## the reaction Si2H6* + Cl* → SiH3SiH2* + HCl* on Rh(111) precovered with 6.0 Cl per nm², 1.01 nm² cell
harmonic transition-state theory on optB88-vdW//rev-vdW-DF2 results
remark: the same calculation in rev-vdW-DF2 missed its lab check on clean surfaces' barriers; a bond is so stretched that an adsorbate may be little more than its pieces; an adsorbed state may be short-lived; the path may rise further; only an estimate, as no saddle converged
base-10 logarithm of the per-site reverse rate constant in s⁻¹ at 300 °C and unit coverages: -7.3

## Cu [Fm-3m], step running along the [001] direction on the (110) facet, vicinal model: unreconstructed (430), single-height steps, terrace width = 8.8 Å
DFT-PBEsol results
remark: rough, as it depends on the slab's thickness; such dipoles came out smaller than the few measured ones
dipole moment per step-edge period μ_step (positive for a work function decrease): 0.023 D

## hydrogen-passivated silicon (001) 2×1 surface having SB steps without rebonded edge atoms, reaction SiHCl(g) + H* → SiH2Cl* (insertion in a surface bond) at a surface Si atom at a step's edge, surface cell area 4.73 nm²
ωB97M-V//r2SCAN+rVV10 with a CCSD(T) cluster correction results
remark: not checked against measurements
activation energy from the adsorbed state: 0.23 eV
energy of the transition state above the separated reactants: -0.37 eV
reverse activation energy: 1.89 eV

## Ru(dmbd) adsorbed on Al-terminated RuAl(100), dmbd: 2,3-dimethylbutadiene
r2SCAN+rVV10//rev-vdW-DF2 results
remark: the same calculation in rev-vdW-DF2 missed its lab check
ΔE_f (vs. Ru(s), CH4(g), H2(g)): 5.35 eV

## fluorite-type PtGa2 [Fm-3m]
RPBE results
cell parameter a: 6.060 Å
experiment: a = 5.931 Å (polycrystal, Guinier powder XRD)

## HfO2:Lu (Pca2₁, 12.5% cation-site substitution, 3.12% of O sites vacant for charge balance), no applied stress, Hf28Lu4O62 quasirandom supercell (one configuration), homogeneous reversal via polar-spacer layer interchange
HSE06 on r2SCAN+rVV10 geometries results
calculated electronic band gap (at the transition state): 5.62 eV

## monoclinic HfO2, O interstitial next to an interstitial H atom (O_i–H_i), charge state +1, at the O site coordinated by 3 Hf at 2.04–2.14 Å
DFT (r2SCAN) results
Bader partial charge q on one oxygen atom lying 0.8 Å from the defect center: -1.33 e
Bader partial charge q on one oxygen atom lying 1.7 Å from the defect center: -0.71 e
Bader partial charge q on one hafnium atom lying 1.7 Å from the defect center: 2.65 e
Bader partial charge q on one hafnium atom lying 2.2 Å from the defect center: 2.66 e
Bader partial charge q on one oxygen atom lying 2.2 Å from the defect center: -1.35 e
Bader partial charge q on one hafnium atom lying 2.4 Å from the defect center: 2.64 e

## a shorted capacitor of polar (Pca21) Hf0.5Zr0.5O2 (001) between Ta-ended TaN(111) electrodes, 6 cation planes thick, ordered alloy, rock-salt TaN strained to fit the film, abrupt single-domain model, polarization counted from cubic fluorite
PBEsol on r2SCAN+rVV10 geometries results
remark: the same calculation in HSE06 missed its lab check; the film is so thin that its interfaces distort its middle; an electrode reconstructed
Φ_n (P pointing away from the interface): 0.88 eV
Schottky barrier for electrons Φ_Bn (P toward the contact): 1.40 eV
hole Schottky barrier height with polarization pointing away from the interface: 3.22 eV
φ_Bp at the interface where P points from the film into the electrode: 2.70 eV

## 4H-polytype SiC(000-1) otherwise covered by H, reaction H(g) + Cl* → HCl(g) (abstraction by a radical) at a surface C atom, with an H-terminated C neighbour, 0.98 nm² supercell
rev-vdW-DF2//r2SCAN+rVV10 results
remark: r2SCAN+rVV10 missed its lab check on barriers
activation energy from the adsorbed state: 0.01 eV
energy of the transition state above the separated reactants: -0.04 eV
reverse barrier from the adsorbed products: 1.06 eV
energetic span δE, max(E_j − E_i) with state j after state i, desorption included: 0.19 eV

## gas-phase dissociative ionization e⁻ + ZnH(NMe2) → ZnH⁺ + NMe2 + 2 e⁻
r2SCAN-D4//ωB97X-D3(BJ) results
remark: not checked against measurements
E_th (thermochemical, 0 K): 10.85 eV

## bare Ru(0001), H2 adsorbed on a full inhibitor layer of (dimethylamino)trimethylsilane (bound by SiMe3(NMe2) → SiC5H14N* + ½ H2; 1.9 per nm²), 1.57 nm² cell, gas at 10 Pa
transition-state theory on rev-vdW-DF2//r2SCAN+rVV10 results
remark: r2SCAN+rVV10 missed its lab check on layers' densities and losses; includes a rearrangement of the surface; the adsorbed molecule has a nearly broken bond
log10 of the equilibrium fractional coverage of the molecular (non-dissociated) precursor state at 250 °C, ignoring its reactions: -9.0

## cyclo-C(CH2CH3)CH2CH2CHCH adsorption structure on Ir(111)
rev-vdW-DF2 results
net Bader charge of the adsorbate: -0.05 e
ΔΦ_ads at an area of 1.03 nm² per adsorbate: -1.26 eV
highest harmonic wavenumber of the adsorbate: 3017 cm-1

## isolated neutral I–Xe atom pair, zero of energy at infinitely separated atoms, lowest electronic state obtained
scalar-relativistic MP2 results
remark: not checked against measurements
interatomic potential at 2.4 Å: 2.973 eV
interatomic potential at 2.6 Å: 1.415 eV
interatomic potential at 2.8 Å: 0.636 eV
interatomic potential at 3 Å: 0.258 eV
interatomic potential at 3.25 Å: 0.053 eV
interatomic potential at 3.5 Å: -0.021 eV

## NiSi [Pnma], MnP structure with b < a < c, under (100) biaxial tension, equal in-plane strains, zero out-of-plane normal stress
DFT (r2SCAN) results
d(Ni–Ni) of the most stretched bond at a biaxial strain of 0%: 2.686 Å
d(Ni–Ni) of the most stretched bond at a biaxial strain of 0.8%: 2.718 Å
d(Ni–Ni) of the most stretched bond at a biaxial strain of 2%: 2.770 Å
d(Ni–Ni) of the most stretched bond at a biaxial strain of 4%: 2.863 Å
d(Ni–Ni) of the most stretched bond at a biaxial strain of 5%: 2.913 Å
d(Ni–Ni) of the most stretched bond at a biaxial strain of 6%: 2.979 Å

## the aqueous cleavage of the Ga-Sb bond of Ga(OH)2(H2O)-SbH2 (a cluster model of GaSb) by HF, 3 further explicit waters, etchant at 1 mol/L, an alternative to the lowest path found, direct path with no adduct
ωB97M-V/SMD//B3LYP-D4 results
remark: this method missed its lab check; the metal has fewer neighbors than in many solids, so may react far more easily than its film; the metal may hold too few waters; ωB97M-V's barriers on metals are below measured ones
overall free-energy barrier ΔG‡ (25 °C, largest climb from the reactants or any earlier minimum): 126.6 kJ/mol

## Ti2N [P42/mnm], V_N–C complex, vacancy creation plus C insertion beside 6 Ti, CH4 dissociating to supply C and give off H2, removed N at the pure element's chemical potential
r2SCAN+rVV10 on rescaled r2SCAN geometries results
remark: not checked against measurements
solution energy without ZPE correction: 3.29 eV
ZPE-corrected solution energy (ZPE from r2SCAN): 2.74 eV

## CNC(CH2)NC on Ni(111)
rev-vdW-DF2 results
net Bader charge of the adsorbate: -0.73 e
ΔΦ_ads at an area of 0.85 nm² per adsorbate: -0.38 eV
highest harmonic wavenumber of the adsorbate: 3201 cm-1

## reactant complex of the gas-phase insertion Pt(CH3)2(cod) + SiF2 → Pt(SiF2CH3)(CH3)(cod), singlet; cod: 1,5-cyclooctadiene
ωB97X-D3(BJ) results
entropy change from the isolated reactants at 298 K and 1 bar: -166.9 J/(mol K)
Σq_Hirshfeld (atoms of reactant 1): 0.23 e

## gas-phase ion-pair formation e⁻ + ScCl2(OMe) → ScCl(OMe)⁺ + Cl⁻ + e⁻
PBE0-D3(BJ)//ωB97X-D3(BJ) results
remark: not checked against measurements
E_th (thermochemical, 0 K): 8.01 eV

## bulk crystalline GaF3 [R-3c], etch reaction GaF3(s) + 3 Hacac(g) → Ga(acac)3(g) + 3 HF(g)
ωB97M-V//r2SCAN+rVV10 results
remark: only r2SCAN+rVV10 has a lab check's verdict
energy of the overall reaction per atom removed: 1.38 eV

## amorphous Al2O3 on amorphous InGa3Zn2O8, O atom (bonded to 3 Al at 1.77 to 2.01 Å; 4.1 Å from the defect's centre; 4.1 Å into the amorphous Al2O3 from the interface) at an O vacancy (charge +2; 5.2 Å into the amorphous Al2O3 from the interface) in a stack
r2SCAN ΔSCF on HSE06 geometries results
remark: atoms' shifts narrowly missed their lab check; one small model of the interface
O 1s binding energy shift with respect to the same atom without the defect: 1.94 eV

## the aqueous cleavage of the Ge-O bond of Ge(OH)3-OGeH3 (a cluster model of GeO2) by HF with H3O⁺, 3 further explicit waters, etchant at 1 mol/L, its parts already together, associative path
ωB97M-V/C-PCM//B3LYP-D4 results
remark: this method missed its lab check
complexation free energy at 25 °C (reactant complex minus separated reactants): 25.9 kJ/mol
free energy of activation from the separated reactants to the first transition state at 25 °C (Ge–F bond formation with 2 hydrogen transfers): 43.7 kJ/mol
Gibbs free energy of the first intermediate (adduct) relative to the separated reactants at 25 °C: 9.1 kJ/mol
TS2 free energy vs. free reactants (2 H transfers, 25 °C): 19.1 kJ/mol
Gibbs free energy of the second intermediate (adduct) relative to the separated reactants at 25 °C: 2.6 kJ/mol
ΔG(TS3, Ge–O cleavage) vs. separated reactants at 25 °C: 34.0 kJ/mol

## a-In–Ga–Zn–O with cation ratio In:Ga:Zn = 5:1:3, In atom (bonded to 4 O; to 5 O without the defect; 1.87 Å from the defect) at an O vacancy (charge 0; the missing O was bonded to 4 In; nearest metals In at 1.7 Å, In at 1.9 Å, In at 2.1 Å, In at 2.6 Å and Zn at 3.2 Å)
HSE06 on r2SCAN geometries results
remark: such values missed their lab check, which had only other elements; a learned potential made the glass; it may ionize in a larger cell
quadrupole coupling constant C_Q of ¹¹⁵In: 331 MHz

## amorphous In-Zn oxide (In:Zn = 1:2), O atom (bonded to 1 In and 3 Zn at 1.96 to 2.15 Å), defect-free, quenched sample 1
DFT (r2SCAN) results
remark: such values missed their lab check; a learned potential made the glass
C_Q(¹⁷O): -1.33 MHz
EFG tensor asymmetry: 0.20

## 3C-SiC (F-43m) with Ga on 6.25% of the Si sites (3.0×10²¹ cm⁻³), periodic array of neutral dopants, at the undoped r2SCAN lattice, no spin-orbit coupling
DFT (r2SCAN) results
remark: not checked against measurements
scattering potential of the dopant for valence band holes (product of cell volume and r.m.s. matrix element, wave vector change 1.02 Å⁻¹, 0.17 eV from the band edge): 55 eV Å³

## Al2O3 (amorphous, 7.2 surface OH per nm²), S atom (in a molecule with no bond to the surface; bonded to 3 F) of intact adsorbed SF4, areal coverage of 0.90 per square nanometer
PBEsol ΔSCF on r2SCAN+rVV10 geometries results
remark: its lab check passed, but had no case like this; one small patch, and a learned potential made the glass; the surface is metastable, as it has a lower form; partly dissociated, with a bond stretched by over 18%; at best metastable, as a reacted form is lower; less sure, as electrons probably drifted into a level that the hole pulls down; a charge-transfer final state, so the main line may lie higher
S 2p3/2 binding energy (referenced to the vacuum level of the adsorbate-free surface, calibrated to one measured line): 175.95 eV

## low-density amorphous InGaZnO4 (5.53 g/cm³), O atom (neighbours Ga at 1.85 Å (which has 4 O), Ga at 1.88 Å (4 O), In at 2.11 Å (5 O); 2.6 Å from the defect) at an O vacancy holding one H (charge -1; as H on metal; the missing O was bonded to 2 In and 1 Ga; nearest metals Ga at 2.0 Å, In at 2.6 Å, In at 2.9 Å, Ga at 2.9 Å and Zn at 3.3 Å)
HSE06 ΔSCF on r2SCAN geometries results
remark: not checked against measurements; a learned potential made the glass; metals trap two of the electrons, and in HSE06 such forms are almost never as stable as charge +1; without the cell's charged background, about 0.2 eV higher per unit of positive charge
O 1s core-level shift (CLS) from the mean O binding energy in the pristine film: 0.25 eV

## the gas-phase dissociative ionization e⁻ + B(SH)3 → B(SH)2 + SH⁺ + 2 e⁻
CCSD(T)//ωB97X-D3(BJ) results
remark: not checked against measurements
E_th (thermochemical, 0 K): 14.62 eV

## LuRu3B2 [P6/mmm], structure optimized with r2SCAN
LAK results
a-axis ρ₀λ figure of merit in the constant-mean-free-path approximation: 13.5 ×10⁻¹⁶ Ω m²
(ρ₀λ)_c, constant mean free path: 8.35 ×10⁻¹⁶ Ω m²
ρ×λ figure of merit (constant mean free path, from the isotropic average of the conductivity tensor): 11.2 ×10⁻¹⁶ Ω m²

## the reaction CH2* → CH* + H* on Al-terminated γ-TiAl(110)
r2SCAN+rVV10//rev-vdW-DF2 results
remark: not checked against measurements; the slab's lower magnetic state isn't used
reaction energy for separately adsorbed reactants and products: -0.41 eV

## one niobium atom on an unsupported, defect-free monolayer of 1H-MoSe2
rev-vdW-DF2 on r2SCAN+rVV10 geometries results
remark: the same calculation in r2SCAN+rVV10 missed its lab check; a lower state that displaces an atom of the sheet isn't counted
binding energy at the global-minimum site with respect to the free atom, positive if bound: 3.78 eV

## aqueous-phase deprotonation [Cr(NH3)2(H2O)4]³⁺ → [Cr(NH3)2(OH)(H2O)3]²⁺ + H⁺
PBE0-D3(BJ)/SMD//B3LYP-D4 with no outer waters and a literature proton hydration energy results
remark: the same calculation in ωB97M-V/SMD missed its lab check; the method's mean absolute error on like measurements is 4.1 log units
acid ionization constant (pK_a) at 25 °C: -1.5